Calculated properties

Crystal & Space group & Case & Method & Result & measured \\
\hline
In$_{2}$AlAsS$_{3}$ & Cm, No. 8 & - & r2SCAN+rVV10 & bulk modulus 36 GPa & - \\
AgGaAl4S8 & P-42m & - & HSE06 with spin-orbit coupling & calculated bandgap 3.00 eV & - \\
SnGe$_{2}$O$_{6}$ & C2/c, No. 15 & - & r2SCAN & shear modulus μ 50 GPa; elastic modulus 124 GPa & - \\
Mg3O(OH)4 & P-3m1 & - & rev-vdW-DF2 & volumetric mass density 2.57 g/cm³; energy relative to competing phases 16 meV atom⁻¹ & - \\
orthorhombic LaRhO$_{3}$ & - & - & HSE06 & calculated bandgap 2.14 eV & band gap = 1.6 eV \\
Hf$_{2}$Co$_{2}$Ni$_{5}$ & C2/m, No. 12 & - & r2SCAN & volumetric mass density 11.28 g/cm³; energy relative to competing phases 43 meV atom⁻¹; cohesive energy per atom 5.41 eV/atom; DOS(E$_{F}$) 0.64 per eV per atom & - \\
B2 TbZn & - & (210) surface & PBEsol & surface formation energy 1.32 J m-2 & - \\
LiBaBO3 & P21/c & - & HSE06 & calculated bandgap 6.15 eV & - \\
half-Heusler LiMgSb & F-43m & - & the RPA on a second structure type (on r2SCAN's orbitals) & relative energy of the ZrBeSi-type phase in the random-phase approximation 162 meV atom⁻¹; absolute RPA energy difference relative to the ZrBeSi-type structure 162 meV atom⁻¹ & - \\
Fe$_{3}$Si & Fm$\bar{3}$m, No. 225 & - & r2SCAN & volume 11.1 Å³/atom & volume = 11.24 Å³/atom (diffraction) \\
L10 MnGa & - & - & r2SCAN+DMFT at 600 K with a fixed double counting, paramagnetic & paramagnetic DMFT band gap 0.0 eV; largest DMFT instantaneous local moment m$_{inst}$ along the spin quantisation axis 3.19 μB; largest screened local moment along one axis from paramagnetic DMFT 2.85 μB & - \\
Gd$_{2}$Ni$_{2}$Al & Immm, No. 71 & (112) surface & r2SCAN & work function 3.41 eV & - \\
Mn$_{4}$N$_{3}$ & P4/mmm, No. 123 & - & r2SCAN & r2SCAN saturation magnetization μ_0M_s 0.08 T & - \\
In$_{2}$SnTe & I$\bar{4}$2d, No. 122 & - & r2SCAN+rVV10 & E$_{form}$ -0.20 eV/atom & - \\
Cu$_{6}$ZrWS$_{8}$ & F$\bar{4}$3m, No. 216 & - & r2SCAN+rVV10 & volume 20.2 Å³/atom & - \\
ErPbH & P$\bar{6}$m2, No. 187 & - & r2SCAN+rVV10 & volumetric mass density 10.86 g/cm³; energy relative to competing phases -25 meV atom⁻¹; DOS(E$_{F}$) 0.21 per eV per atom & - \\